Calculated properties

r2SCAN predicts that YMnIn (P3m1) has a magnetic moment per atom of 0.00 Bohr magnetons per atom.
r2SCAN+rVV10 predicts that Cs3As2Br3F6 (P321) has a formation enthalpy of -2.15 eV per atom.
a learned potential, on a structure that the potential relaxed and DFT didn't predicts that MgMn₂Ni₃Si₃ (Pnma) has a V_MLIP (MLIP-relaxed geometry, not DFT-relaxed) of 12.66 Å³/atom, a MLFF formation energy E_form of the MLFF-optimised structure without DFT re-optimisation of -0.429 eV per atom and a MLP-predicted formation energy with respect to competing phases for a structure relaxed by the MLP only, without DFT of 36 meV per atom.
r2SCAN+rVV10 predicts that NaCo₃O₆ (C2/m) has a shear modulus μ of 45.8 GPa and an elastic modulus (E) of 116 GPa.
r2SCAN+U gives KCoVSiO₆ (C2) (remark: the magnetic order is undecided) a magnetic moment per atom of 0.30 Bohr magnetons per atom.
r2SCAN+D4 gives IrBi4TeI (C2/m) a formation enthalpy of -0.16 eV per atom.
r2SCAN predicts that RbBiF₆ (P6₃/mmc) has a magnetic moment per atom of 0.00 Bohr magnetons per atom.
r2SCAN predicts that ReFeAl₂ (P4/nmm) has a calculated band gap E_g of 0.00 eV.
r2SCAN gives Rb₂Se₂O₃ (P3̄m1) a magnetic moment per atom of 0.00 Bohr magnetons per atom.
PBEsol predicts that Sc₄CoC₂O (P6₃/mmc) has an average volume per atom of 13.1 Å³/atom.
r2SCAN gives BPO₄ (P4̄3n) an average volume per atom of 13.0 Å³/atom. Experimentally, BPO4 (P3121) has a volume of 9.48 Å³/atom (diffraction).
PBE gives Pd₂Ga (Pnma) a shear modulus μ of 43.2 GPa and an elastic modulus (E) of 118 GPa.
r2SCAN+rVV10 gives gamma-MnO(OH) a formation enthalpy of -1.75 eV per atom. Experimentally, it has a formation enthalpy of -577 kJ/mol (monoclinic, 298 K).
r2SCAN predicts that WOs₃ (P6₃/mmc) has a shear modulus μ of 231 GPa and an elastic modulus (E) of 580 GPa.
r2SCAN+U predicts that Mg₃Co₂Fe₂O₈ (C2/m) has a mass density of 4.87 g/cm^3 and an E_compound − E_competing phases of 83 meV per atom.
r2SCAN gives GdInCl₆ (R3̄) a magnetic moment per atom of 0.88 Bohr magnetons per atom.
r2SCAN predicts that Hg₄OF₆ (P6₃mc) has a magnetic moment per atom of 0.00 Bohr magnetons per atom.
GW (G0W0 from r2SCAN) gives Cs₅Rb₃Pt₄ (Pm) (start: r²SCAN) a calculated band gap E_g of 2.77 eV.
r2SCAN gives Tl₂RhF₅ (P4/mmm) an average volume per atom of 19.0 Å³/atom.
r2SCAN gives Ni2CoTe2 (C2) a formation enthalpy of -0.05 eV per atom.
PBE gives SrPd2Tl (P63/mmc) a mass density of 9.04 g/cm^3, an E_compound − E_competing phases of 95 meV per atom, a cohesive energy of the solid of 3.16 eV per atom and an electronic DOS g(E_F) of 0.47 per eV per atom.
r2SCAN predicts that Ce2Ni2Zn (Immm) has a magnetic moment per atom of 0.00 Bohr magnetons per atom.
r2SCAN gives MnTiN₂ (P6₃mc) a mass density of 5.10 g/cm^3, an E_compound − E_competing phases of 49 meV per atom and a cohesive energy of the solid of 5.59 eV per atom.
r2SCAN gives Li₄Al₃H₁₃ (P4̄3m) a magnetic moment per atom of 0.00 Bohr magnetons per atom.
PBE gives ScGa2 (P6/mmm) a calculated band gap E_g of 0.00 eV.
r2SCAN predicts that BaEu₂(BO₃)₂ (C2) has a mass density of 5.41 g/cm^3, an E_compound − E_competing phases of 105 meV per atom and a cohesive energy of the solid of 6.19 eV per atom.
r2SCAN+rVV10 gives GdCu2I5 (C2/c) a magnetic moment per atom of 0.88 Bohr magnetons per atom.
r2SCAN gives CaCo₅ (P6/mmm) a formation enthalpy of 0.08 eV per atom.
HSE06 predicts that TlSbP2Se6 (P-31c) has a calculated band gap E_g of 1.59 eV. Experimentally, TlSbP2Se6 (P21) has a band gap of 1.68 eV (powder, diffuse reflectance).
HSE06 predicts that CsAgCu₂Te₂ (P1̄) has a calculated minimum vertical gap between the valence and conduction bands of 1.27 eV.
r2SCAN predicts that wolframite-type InTaO₄ has a mass density of 8.24 g/cm^3, an E_compound − E_competing phases of -58 meV per atom and a cohesive energy of the solid of 6.25 eV per atom.
PBE predicts that SrI₂ (Pnma) has a magnetic moment per atom of 0.00 Bohr magnetons per atom.